Computed values

AlTaO₄ (P-4m2, No. 115) (at a pressure of 2.5 GPa) was studied in DFT (PBE), where its theoretical min. direct gap equals 3.102 eV.

Within DFT (PBE), orthorhombic BaTiO₃ ((100)-plane biaxial strain: +1.2%) is found to have a theoretical min. direct gap of 3.128 eV. In the lab, unstrained BaTiO3 (tetragonal, P4mm) shows a smallest direct gap of 3.05 eV (single crystal, 298 K, from k^2 extrapolation, optical absorption edge).

CdGa2O4 (Cc) (on the lattice of PbGa2O4) was studied in DFT-LDA, where its theoretical min. direct gap equals 1.242 eV. When unstrained CdGa2O4 (Fd-3m) is measured, the band gap is 3.5 eV (powder, diffuse reflectance).

wurtzite CuI (P6₃mc, No. 186) (uniaxial strain ∥ [0001]: -0.8%) was studied in DFT (PBE), where its theoretical min. direct gap equals 1.180 eV. Experiment gives unstrained CuI (γ, F-43m) a band gap of 3.1 eV (direct).